| Compound | Space group | Case | Functional | Result | measured |
|---|---|---|---|---|---|
| WC-type NbN | - | - | AM05 | bulk modulus 335 GPa | NbN (hexagonal epsilon-NbN, P63/mmc): bulk modulus = 373.3 GPa (ceramic, 300 K, ultrasonic interferometry) |
| AlInO3 | R3c | - | GGA-PBE | volume per atom 10.5 Å^3/atom | - |
| Cr3RuAs4 | P2/m, monoclinic | - | rev-vdW-DF2 | density of electronic states g(E) within roughly 0.2 eV on either side of the Fermi level 0.643 states/eV per atom; spin polarization near the Fermi level 7.28 %; maximum local spin moment 2.602 μB | - |
| ordered Ta1.5Nb0.5O5 | Amm2, orthorhombic | (001) biaxial strain, ε = -0.8% | GGA-PBEsol | volume per atom 17.1 Å^3/atom | - |
| Zn3SeTe2 | P-3m1 | - | GGA-PBE | volume per atom 22.7 Å^3/atom | - |
| Pd3AgAuIn | P3m1, trigonal | constrained to the Pd3AgCuIn lattice | LDA (VWN) | density of electronic states g(E) within roughly 0.2 eV on either side of the Fermi level 0.349 states/eV per atom | - |
| PtCu5Al2 | R-3m, rhombohedral | at 2 GPa | PET-OMAD-S (machine-learned potential) | volume per atom 12.3 Å^3/atom | - |
| MnFePd6 | P4/mmm, tetragonal | - | GGA-PBE | density of electronic states g(E) within roughly 0.2 eV on either side of the Fermi level 0.748 states/eV per atom; spin polarization near the Fermi level -16.50 %; maximum local spin moment 3.906 μB | - |